Simulation summary

Compound & Symmetry & Case & Functional & Remark & Result & measured \\
\hline
NbMo₂ intermetallic & Fmmm, no. 69 & - & PBEsol & - & volume per atom 16.0 Å^3/atom & - \\
Ca4PbO5 & I4 & on the lattice of Sr4PbO5 & RS-DDH & - & computed minimum direct band gap 4.700 eV & - \\
Pt2B & P63/mmc & - & PBEsol & - & volume per atom 12.5 Å^3/atom & - \\
V₂Os intermetallic & P3̄m1, no. 164 & using the Nb₂Os cell parameters & HSE06 & - & computed band-gap energy 0.00 eV & - \\
AgAl₄ intermetallic & R3̄m, no. 166 & - & r2SCAN & without LO-TO splitting & highest Γ-point phonon frequency 342 1/cm & - \\
tantalum niobium tungsten carbide Ta₃NbW₂C₃ & P3m1, no. 156 & - & r2SCAN & - & a-axis lattice constant 3.098 Å; lattice parameter c 14.48 Å; D_calc 14.34 g/cm^3; nearest-neighbor distance averaged over all atoms 2.166 Å & - \\
AlCuSeTe & I2₁2₁2₁, no. 24 & - & r2SCAN+D4 & - & volume per atom 24.1 Å^3/atom & - \\
tantalum tungsten zirconium carbide TaWZr₂C₄ & P2/m, no. 10 & using the TaWV₂C₄ cell parameters & HISS+SOC & - & density of states within about 0.2 eV of the Fermi energy 0.210 states/eV per atom & - \\
gold gallium sulfide AuGaS₂ & R3̄m, no. 166 & - & mBJ & - & computed minimum direct band gap 2.152 eV & - \\
titanium selenide TiSe & P6̄m2, no. 187 & using the TiS cell parameters & HSE06 & without LO-TO splitting & highest Γ-point phonon frequency 369 1/cm & - \\
calcium ruthenium carbide CaRu₂C₂ & Fddd, no. 70 & - & MACE-MPA-0 (machine-learned potential) & - & volume per atom 13.7 Å^3/atom & - \\
lithium zinc scandium selenide LiZn₂ScSe₄ & I4̄2m, no. 121 & - & SCAN & - & computed band-gap energy 2.55 eV & - \\
CaH₄O₂BrCl & Imm2, no. 44 & - & MS1 & - & conduction-band effective mass 0.48 m_e & - \\
10H-SiC & P3m1 & +1% biaxial strain in the (10-10) plane & PBEsol & - & static dielectric constant ε_0 10.7 & unstrained SiC (phase not stated): static permittivity 9.72 (single crystal, infrared Lorentz oscillator parameter) \\
barium calcium oxide BaCa₂O₃ & Immm, no. 71 & - & MS0 & - & formation enthalpy -2.87 eV per atom & - \\
Li₈SF₆ & R3̄, no. 148 & - & AK13 & - & computed band-gap energy 8.86 eV & - \\
Mg₄SiGeO₈ & P3m1, no. 156 & - & r2SCAN50 & - & computed minimum direct band gap 9.445 eV & - \\
ZnGa2SnN4 & I-4 & - & HISS & - & conduction-band effective mass 0.20 m_e & - \\
LiGeP & R3m, no. 160 & - & PET-OMAD-S (machine-learned potential) & without LO-TO splitting & highest Γ-point phonon frequency 353 1/cm & - \\
rutile SnO₂ & P4₂/mnm, no. 136 & (110) plane strained biaxially by +3.6% & PBEsol+D3 & - & volume per atom 12.7 Å^3/atom & unstrained SnO2 (P42/mnm): volume 11.92 Å³/atom (diffraction) \\
W₂OF₈ & C2/m, no. 12 & (001) plane strained biaxially by +1.2% & r2SCAN+rVV10 & doubtful: two programs disagree under rVV10 & a-axis lattice constant 5.949 Å & - \\
CdBaH₂O₂F₂ & Pm, no. 6 & - & PBEsol & - & formation enthalpy -2.04 eV per atom & - \\
Ga₇N₃As₄ & R3, no. 146 & - & HSE06 & - & volume per atom 17.0 Å^3/atom & - \\
ZrZnAl₂ intermetallic & P4/mmm, no. 123 & pressure: 1.5 GPa & r2SCAN & - & a-axis lattice constant 4.060 Å; lattice parameter c 4.002 Å; D_calc 5.301 g/cm^3; nearest-neighbor distance averaged over all atoms 2.850 Å; avg. NN distance at the Al site (12 neighbors) 2.857 Å & - \\
KAsS₂ & P3̄m1, no. 164 & - & PBEsol & - & static dielectric constant ε_0 164.7 & - \\
Ga3PAsSb & P3m1 & - & PET-MAD-S 1.6 (machine-learned potential) & - & bulk modulus B_0 62 GPa & - \\
PtRhB2 & F222 & - & MS-B86bl & - & volume per atom 13.4 Å^3/atom & - \\
Pb2CdSnTe4 & R3m & - & HSE06 & doubtful: it includes the strain energy of another functional's geometry & formation enthalpy -0.39 eV per atom & - \\
SiGeSb & P3̄m1, no. 164 & - & r2SCAN+SOC & - & formation enthalpy 0.26 eV per atom & - \\
HfCo₃Al₂ intermetallic & P4/mmm, no. 123 & - & SevenNet-0 (machine-learned potential) & - & minimum optical phonon frequency ω_min at the Γ point (imaginary modes negative) 93.17 1/cm & - \\
211 MAX phase AlTa₂C & - & (101̄0) plane strained biaxially by +2.4% & r2SCAN & - & lattice parameter c 14.26 Å; D_calc 11.32 g/cm^3; nearest-neighbor distance averaged over all atoms 2.355 Å; minimum first-shell distance around Ta 2.173 Å; longest center-to-vertex distance in the Ta coordination polyhedron 2.200 Å; (101̄0) out-of-plane strain -1.652 % & unstrained AlTa2C (P63/mmc): a = 3.075, c = 13.83 Å, density 11.46 g/cm³ \\
francium cadmium hydride Fr₂CdH₄ & I4/mmm, no. 139 & under +1.8% shear between [001] and [110] & r2SCAN+D3(BJ) & - & energy difference ΔE with respect to the unstrained lattice 0.139 meV atom⁻¹; shear stress τ 0.120 GPa & - \\